Computed values

WReO<sub>6</sub> (Pmma) by r2SCAN meta-GGA → electronic density of states near the Fermi level (within about 0.4 eV) 0.130 states/eV per atom
PbTiO3 (Amm2) by DFT (PBEsol) → V/N 12.3 Å³ per atom; vs observed: PbTiO3 (P4mm): volume 12.67 Å³/atom (158 K, diffraction)
TiAl<sub>3</sub>O<sub>6</sub> (R3), under biaxial strain of +2.25% in the (0001) plane, other dimensions fixed by DFT (PBEsol) → electronic density of states near the Fermi level (within about 0.2 eV) 0.507 states/eV per atom, spin polarization ratio near the Fermi energy 100 %, largest local magnetic moment (spin contribution) 0.775 μ_B, strain energy per atom 15.63 meV per atom, mean in-plane stress (negative in compression) 12.03 GPa
TiSTe, sheet by DFT (PBE) (remark: without LO-TO splitting) → maximum zone-center phonon frequency (no LO-TO splitting) 345 1/cm
TaPbSe<sub>2</sub> (P-6m2) by revPBE → electronic density of states near the Fermi level (within about 0.2 eV) 0.447 states/eV per atom, mean Fermi velocity ⟨v<sub>F</sub>⟩ 5.008 10⁵ m/s
Sc2InGaO6 (R3) by GW (G0W0@PBE) → computed min. direct gap 4.947 eV
Al<sub>2</sub>PAs (R-3m) by SevenNet-l3i5 (machine-learned potential) → lowest q = 0 optical phonon frequency ν<sub>opt</sub> (minus sign if imaginary) 118.4 1/cm
Ga3TeSeS, sheet, +1.5% biaxial strain in its plane by PBE0@PBE → electron affinity 3.50 eV
Cd<sub>2</sub>Zn<sub>6</sub>S<sub>7</sub>Se (P3m1), under biaxial strain of +1.6% in the (0001) plane, other dimensions fixed by DFT (PBEsol) → mean nearest-neighbor separation 2.369 Å, shortest bond length from S to its first coordination sphere 2.327 Å, distance from sulfur to the furthest atom in its first coordination sphere 2.516 Å
ZrSn<sub>3</sub>S<sub>7</sub>Se (P3m1) by DFT-LDA (remark: doubtful: the gap is so narrow that the bands may be inverted) → reciprocal of the direction-averaged inverse hole effective mass 0.289 m0
BaAl<sub>2</sub>TiO<sub>6</sub> (R32) by rigid-ion Morse (force field) → V/N 11.2 Å³ per atom
ScMgBiSb (P4/nmm) by DFT (PBE) → V/N 25.5 Å³ per atom
AgCuCl<sub>2</sub> (R3m) by PET-OMAD-S (machine-learned potential) → E<sub>f</sub> -0.39 eV atom⁻¹
Cd<sub>2</sub>SnO<sub>4</sub> (Pbam) by HSE06@PBE → computed band gap 1.77 eV
WMoGe2Si2 (Amm2), -0.5% biaxial strain in the (001) plane by DFT (PBE) → a-axis lattice constant 4.618 Å, length of lattice vector b 4.623 Å, cell length c 8.092 Å, crystal density 9.249 g/cm³, mean nearest-neighbor separation 2.644 Å, shortest bond length from Mo to its first coordination sphere 2.642 Å
LaLuSi<sub>2</sub>O<sub>7</sub> (C2) by DFT (PBEsol) → m<sub>e</sub>* 0.51 m0
Li<sub>3</sub>SbO<sub>4</sub> (Pmn2<sub>1</sub>), at 3 GPa by DFT (PBEsol) → computed band gap 2.69 eV
Bi<sub>2</sub>O<sub>2</sub>Se (R3m) by r²SCAN+rVV10 → reciprocal of the direction-averaged inverse hole effective mass 0.700 m0; vs observed: Bi2O2Se (I4/mmm): hole mass 2.41 m_e (single crystal, longitudinal, ARPES)
GeSi<sub>3</sub>O<sub>8</sub> (P321), P321 chemical order, 12% hetero-pairs by DFT (PBEsol) → V/N 16.4 Å³ per atom
Ru<sub>2</sub>Co<sub>2</sub>PdNi<sub>3</sub> (Pmm2) by WC → magnetic moment 0.74 μB per atom
C15 ScAl<sub>2</sub> by MACE-MPA-0 (machine-learned potential) → bulk modulus B<sub>0</sub> 98 GPa
SrMnSi<sub>2</sub> (I4/mmm) by MACE-MPA-0 (machine-learned potential) → E<sub>f</sub> -0.21 eV atom⁻¹
Si<sub>2</sub>GeO<sub>6</sub> (C222), under biaxial strain of +2% in the (001) plane by rigid-ion Morse (force field) → V/N 15.1 Å³ per atom
PdSb<sub>3</sub> (Im-3) by r2SCAN meta-GGA → electronic density of states near the Fermi level (within about 0.4 eV) 0.458 states/eV per atom